First-principles data

Q: What does GGA-PBE give for orthorhombic HgPdSi<sub>2</sub> [Cmcm, No. 63]?
A: The average volume per atom is 18 Å³ per atom.

Task: estimate the GGA-PBE result for orthorhombic TiSnSi<sub>2</sub>O<sub>8</sub> [Pmmn, No. 59].
Answer: average volume per atom 10 Å³ per atom

Q: What does r²SCAN give for trigonal Rb<sub>2</sub>PtSi<sub>2</sub> [P-3m1, No. 164]?
A: The average volume per atom is 41 Å³ per atom.

Task: estimate the revPBE+D3(BJ) result for rhombohedral Mg<sub>3</sub>ZnO<sub>4</sub> [R-3m, No. 166] (+1% uniaxial deformation along [11-20]).
Answer: average volume per atom 10 Å³ per atom

Q: What does r²SCAN give for trigonal HfMoN<sub>2</sub> [P-3m1, No. 164] (biaxially strained by +0.8% in the (10-10) plane)?
A: The average volume per atom is 11 Å³ per atom.

Task: estimate the r2SCAN+D3(BJ) result for trigonal CdZn<sub>2</sub>Se<sub>3</sub> [P3m1, No. 156].
Answer: average volume per atom 24 Å³ per atom

Q: What does SevenNet-l3i5 (machine-learned potential) give for CdGeAs2 [Aem2]?
A: The average volume per atom is 27 Å³ per atom.

Task: estimate the GGA-PBE result for tetragonal PbSnSeTe [P4/mmm, No. 123] (biaxially strained by +2.4% in the (001) plane).
Answer: average volume per atom 33 Å³ per atom

Q: What does r²SCAN give for orthorhombic Al<sub>4</sub>P<sub>2</sub>AsSb [Pmm2, No. 25] (biaxially strained by -2% in the (010) plane)?
A: The average volume per atom is 22 Å³ per atom.

Task: estimate the GGA-PBE result for rhombohedral In<sub>3</sub>AlN<sub>4</sub> [R3m, No. 160] (biaxially strained by +0.8% in the (0001) plane).
Answer: average volume per atom 15 Å³ per atom

Q: What does PBE+D3(BJ) give for cubic SrGa<sub>3</sub> [Pm-3m, No. 221]?
A: The average volume per atom is 22 Å³ per atom.

As measured, unstrained SiC (P3m1) has a volume of 10.34 Å³/atom (diffraction).
Q: What does GFN1-xTB (tight binding) give for 21R-SiC [R3m, No. 160] (biaxially strained by +1% in the (0001) plane)?
A: The average volume per atom is 11 Å³ per atom.

In experiments on Tl3AsSe3 (R3m), the volume is 28.50 Å³/atom (diffraction).
Q: What does GGA-PBE give for rhombohedral Tl<sub>3</sub>AsSe<sub>3</sub> [R3m, No. 160]?
A: The average volume per atom is 32 Å³ per atom.

Q: What does r2SCAN+D3(BJ) give for orthorhombic Ta<sub>2</sub>TiMoS<sub>8</sub> [Pmm2, No. 25] (biaxially strained by +0.5% in the (010) plane)?
A: The average volume per atom is 19 Å³ per atom.

Task: estimate the PET-MAD-S 1.6 (machine-learned potential) result for trigonal GaAlSb<sub>2</sub> [P3m1, No. 156] (+0.75% uniaxial deformation along [11-20]).
Answer: average volume per atom 29 Å³ per atom

Task: estimate the PET-MAD-S 1.6 (machine-learned potential) result for RuCoPtSi6 [Imm2] (-0.75% biaxial strain in the (100) plane) (remark: doubtful: it relaxed to a cell whose proportions differ from the given one's by over 8%).
Answer: average volume per atom 14 Å³ per atom